Simulation summary

Q: What does r2SCAN meta-GGA give for BaFe2As2 in I4/mmm?
A: The bulk modulus K is 60 GPa.
In experiments on it, the bulk modulus is 65.7 GPa (tetragonal ThCr2Si2-type, 300 K, high-pressure synchrotron powder XRD).

Q: What does r2SCAN meta-GGA give for RbGeB3O7 in Pna2_1?
A: The bulk modulus K is 34 GPa.

Task: estimate the r2SCAN+rVV10 result for K2CdO2 in Pbcn.
Answer: bulk modulus K 49 GPa

Task: estimate the DFT (PBEsol) result for BaCe4O6 in Cmcm.
Answer: bulk modulus K 122 GPa

Q: What does r2SCAN meta-GGA give for MgScTi2CN3 in R3m?
A: The bulk modulus K is 219 GPa.

Q: What does r2SCAN meta-GGA give for Ti9SbS16 in P-3m1?
A: The bulk modulus K is 57 GPa.

Task: estimate the r2SCAN+rVV10 result for Y4PbSb3 in I4/mmm.
Answer: bulk modulus K 64 GPa

Task: estimate the r2SCAN meta-GGA result for Y3Zr2Sn2Ge in Cmcm.
Answer: bulk modulus K 86 GPa

Q: What does DFT (PBEsol) give for Sc7Pd39BeSn8Si in Imm2?
A: The bulk modulus K is 152 GPa.

Q: What does DFT (PBEsol) give for Hf6Pt7Ge3As4 in R3?
A: The bulk modulus K is 143 GPa.

Q: What does r2SCAN meta-GGA give for Ti4VN5 in C2/m?
A: The bulk modulus K is 285 GPa.

Q: What does r2SCAN meta-GGA give for W5Os2Ir5 in P2/m?
A: The bulk modulus K is 369 GPa.

Q: What does DFT (PBEsol) give for CuMg2AlSe4 in I-42m?
A: The bulk modulus K is 58 GPa.

Q: What does r2SCAN+rVV10 give for Cs3Ca2F7 in I4/mmm?
A: The bulk modulus K is 31 GPa.

Task: estimate the r2SCAN meta-GGA result for Li2Ca2ZnGeAs4 in C2/m.
Answer: bulk modulus K 52 GPa

Task: estimate the r2SCAN+rVV10 result for Ca2Y2Se5 in P-3m1.
Answer: bulk modulus K 37 GPa

Q: What does r2SCAN meta-GGA give for VFeB6 in Pmn2_1?
A: The bulk modulus K is 278 GPa.

Task: estimate the r2SCAN+rVV10 result for CaBe2As2 in P-3m1.
Answer: bulk modulus K 77 GPa

Task: estimate the r2SCAN+U result for Ba2CoSbO6 in C2/m.
Answer: bulk modulus K 119 GPa

Task: estimate the r2SCAN+rVV10 result for trigonal Te in P3121.
Answer: bulk modulus K 25 GPa
When it is measured, the bulk modulus is 23 GPa (298 K).

Task: estimate the r2SCAN meta-GGA result for NaCuSe in P4/nmm.
Answer: bulk modulus K 46 GPa

Q: What does r2SCAN meta-GGA give for Rh4HgZnTe2 in P4mm?
A: The bulk modulus K is 38 GPa.

Task: estimate the r2SCAN meta-GGA result for Mg7Cu8CdP8 in P-4m2.
Answer: bulk modulus K 87 GPa

Q: What does r2SCAN meta-GGA give for Ga2SiO5 in Pnnm?
A: The bulk modulus K is 144 GPa.

Q: What does r2SCAN+rVV10 give for Hg5Cd5Se4S6 in P2?
A: The bulk modulus K is 59 GPa.

Task: estimate the r2SCAN+rVV10 result for Ba2AuI3 in P2_1/m.
Answer: bulk modulus K 27 GPa

Task: estimate the r2SCAN+rVV10 result for Cu2NiSn3S8 in R-3m.
Answer: bulk modulus K 86 GPa

Q: What does r2SCAN meta-GGA give for ordered GeSe0.5S0.5 in Pmc2_1?
A: The bulk modulus K is 23 GPa.

Q: What does r2SCAN meta-GGA give for ordered Fe2Ga0.5Al2.5 in Pmmm?
A: The bulk modulus K is 113 GPa.

Q: What does r2SCAN meta-GGA give for Nb6O13 in C2/m?
A: The bulk modulus K is 176 GPa.

Task: estimate the r2SCAN+rVV10 result for MgSc2HfTe6 in P-31c.
Answer: bulk modulus K 38 GPa

Task: estimate the r2SCAN meta-GGA result for FeIr in Pm-3m.
Answer: bulk modulus K 256 GPa